Simulation summary

GGA-PBE gives CuHg3Te4 [P-43m] a formation energy from the elements of -0.1 eV per atom.
VASP (RPBE) predicts that Rh3Ag/Rh(111) under +1.5% strain has an εd of -1.56 eV, a lowest second-layer exchange energy of 0.78 eV, a deviation of OH above the scaling line of 0.03 eV and an overpotential for ORR of 1.26 V.
a hybrid's calculation of manganese's light (HSE06 ΔSCF on r2SCAN+U's structure, scaled to measurement) gives ScAlO3 [R3m] a Mn⁴⁺ ²E emission energy of 1.94 eV.
a hybrid's calculation of manganese's light (HSE06 ΔSCF on r2SCAN+U's structure, scaled to measurement) predicts that CaH2P2O7 [C2/c, no. 15] has an emission energy Eem of Mn²⁺ of 2.22 eV.
r²SCAN predicts that HfNF [Pbcm, no. 57] has a B0 of 148 GPa.
r2SCAN+rVV10 predicts that BaCuP [P6_3/mmc, no. 194] has a formation energy from the elements of -0.9 eV per atom.
r²SCAN predicts that IrPS [P2_1/c, no. 14] has a theoretical band-gap energy of 0.0 eV.
HSE predicts that Tl3OBr [P6_3/mmc, no. 194] has a theoretical min. direct gap of 1.85 eV.
DD-r2SCANH with spin-orbit coupling gives Ba(OH)Br·2H2O [P4/nmm] a theoretical band-gap energy of 7.9 eV.
GGA-PBE gives ThMn2Si2 [I4/mmm, no. 139] a magnetic moment of 0.0 μB per atom.
r2SCAN+rVV10 gives a rutile GeO2(100) slab [P4_2/mnm, no. 136] an ionisation energy of 8.7 eV.
Our DFT code (r2SCAN) gives Nb-doped WS2 (10^20.3 cm⁻³) grown at 1100 °C with an anion share of 0 (remark: an upper limit) a log10 of the compensating charge concentration in cm⁻³ of 12.